compound, symmetry, case, functional, remark, result, measured
LaTaO4 (lanthanum tantalum oxide), "C2/c, no. 15", -, HSE06, -, calculated Eg^dir 5.87 eV, -
Hf-Ga compound Hf5Ga3, "P6_3/mcm, no. 193", no spin, r2SCAN, -, modulus of elasticity in shear 72 GPa; E 183 GPa, -
NbMoB2 (niobium molybdenum boride), "Amm2, no. 38", (111)-oriented surface, r2SCAN, -, γ_surf 2.84 J m⁻², -
rock-salt EuSe, -, -, PBE, -, cell volume per atom 28.5 A^3/atom, volume = 29.66 Å³/atom (diffraction)
V3O7 (vanadium oxide), "P1, no. 1", -, r2SCAN+U, -, magnetic moment per atom 0.00 μB per atom, -
TmScO3, R32, -, HSE06, 4f levels left out, calculated Eg^dir 6.38 eV, -
CsFe(CO3)2, R-3, -, HSE06, -, ΔHf -1.64 eV/atom, -
MgBe4TeSe4, P21, -, HSEsol, -, cell volume per atom 19.4 A^3/atom, -
CaBe2F6, P2, -, HSE06, -, ΔHf -3.58 eV/atom, -
Lu-Ru-Rh-In compound Lu3RuRhIn4, "P-6, no. 174", -, r2SCAN, -, cell volume per atom 21.3 A^3/atom, -
TlInSe2 (thallium indium selenide), "I-4m2, no. 119", -, HSE06, -, calculated band gap 1.54 eV, TlInSe2 (I4/mcm): band gap = 1.1 eV
Gd-Sc-Al compound GdScAl6, "Fm-3m, no. 225", -, r2SCAN, -, compression modulus 86 GPa, -
Sc-Nb-Mn-Ga compound ScNb5Mn6Ga, "R3m, no. 160", -, r2SCAN, -, largest local moment 3.11 μB; saturation magnetisation μ_0M_s 0.01 T; magnitude of the spin polarisation of the Fermi-level density of states 16 %; energy gain of the FM state over the most stable alternative spin configuration -77 meV per magnetic atom, -
Ag3PS4, "Pmn2_1, no. 31", -, r2SCANh, -, magnetic moment per atom 0.00 μB per atom, -
chalcopyrite MgSiAs2, I-42d, -, r2SCAN, -, cell volume per atom 23.4 A^3/atom, -
CuFeO5As, "C2/c, no. 15", element: Fe, r2SCAN+U+V (U and V by linear response), -, band gap calculated with r²SCAN+U+V 3.29 eV, -
Mg3TeSe2, R3m, compare: mixture, PBEsol against the same mixture, -, energy above the competing phase assemblage at the GGA-PBEsol level 51 meV/atom, -
KYbF3 (potassium ytterbium fluoride), "Pnma, no. 62", -, PBE, -, ΔHf -3.28 eV/atom, -
Ta-Ir compound Ta8Ir, "R-3, no. 148", -, r2SCAN, -, magnetic moment per atom 0.00 μB per atom, -
KBa2GdS4 (potassium barium gadolinium sulfide), "I-42m, no. 121", -, PBE, -, cell volume per atom 29.1 A^3/atom, -
ordered Rb0.5Li0.5AlSe2, "P3_1, no. 144", -, HSEsol, -, calculated band gap 3.73 eV, -
LuCo5, P6/mmm, -, r2SCAN, -, largest local moment 1.86 μB; saturation magnetisation μ_0M_s 1.17 T; magnitude of the spin polarisation of the Fermi-level density of states 77 %; energy gain of the FM state over the most stable alternative spin configuration 84 meV per magnetic atom, -
LaRu2Al2B (lanthanum ruthenium aluminum boride), "P4/mmm, no. 123", -, PBE, -, D_calc 6.64 g/cm³; decomposition energy (negative if stable) -43 meV/atom; E_coh 5.77 eV/atom; DOS(EF) 0.34 per eV per atom, -
TlAg3Te2 (thallium silver telluride), "Pmn2_1, no. 31", -, PBE, -, D_calc 7.39 g/cm³; decomposition energy (negative if stable) 27 meV/atom; E_coh 2.53 eV/atom, -
Pd-Cu-Sn compound Pd5Cu10Sn3, "I4mm, no. 107", -, r2SCAN, -, magnetic moment per atom 0.00 μB per atom, -
Cs2SiF6, "P-3m1, no. 164", -, DD-r2SCANH with spin-orbit coupling, -, calculated band gap 13.13 eV, -
HB3O5, "P2_1, no. 4", -, r2SCAN, -, cell volume per atom 6.9 A^3/atom, -
LaSrNI2, "Ima2, no. 46", -, r2SCAN+rVV10, -, magnetic moment per atom 0.00 μB per atom, -
LuOCl, "R-3m, no. 166", -, HSE06, -, calculated Eg^dir 6.43 eV; D_calc 6.22 g/cm³; decomposition energy (negative if stable) -82 meV/atom, -
Ba2RhO4, I4/mmm, -, r2SCAN, the magnetic order is undecided, largest local moment 0.56 μB; saturation magnetisation μ_0M_s 0.12 T; magnitude of the spin polarisation of the Fermi-level density of states 84 %; energy gain of the FM state over the most stable alternative spin configuration 1 meV per magnetic atom, -
Nb-Al-Sn compound Nb5AlSn2, "I4/mcm, no. 140", -, PBE, -, magnetic moment per atom 0.00 μB per atom, -
Li2Ni3TiO6 (lithium nickel titanium oxide), "Fmmm, no. 69", -, r2SCAN+U, -, D_calc 5.13 g/cm³; decomposition energy (negative if stable) 28 meV/atom, -